Computed values

We ran PBEsol+U on Li2MnF5 in C2/c (+1% uniaxial strain parallel to [010]) (remark: not the ground state) and found that its magnetic moment is 0.5 μB per atom.
When ZrNbSi2 in Pmmm is calculated with GGA-PBEsol, the density of states within about 0.2 eV of the Fermi level is 0.570 states/eV per atom.
When a sheet of NbSe2 is calculated with r2SCAN meta-GGA, the work function is 5.7 eV.
We ran r2SCAN meta-GGA on V7FeO12 in Cm and found that its magnetic moment is 0.8 μB per atom.
We ran GGA-PBEsol on fluorite cerium(IV) oxide ((111)-plane biaxial strain: +1%) and found that its volume is 13 Å³ per atom. Experimentally, unstrained CeO2 (Fm-3m) has a volume of 13.20 Å³/atom (diffraction).
When InAuN2 in R-3m is calculated with GGA-PBEsol, the formation energy is 1.0 eV per atom.
When Fe3Ni2 in C2/m (-1.5% uniaxial strain along [001]) is calculated with GGA-PBE, the density of states within about 0.2 eV of the Fermi level is 0.988 states/eV per atom, the spin polarisation near the Fermi level is -57.67 % and the largest spin moment on one atom is 2.501 μB. Measurements on unstrained Fe0.6Ni0.4 (alloy, Fm-3m) find an ordered moment of 2.44 μB (polycrystal, for Fe, 298 K, disordered, neutron scattering).
When LuY2O4Cl in P4/mmm (at 9 gigapascals) is calculated with DFT-LDA, the calculated band gap is 0.6 eV.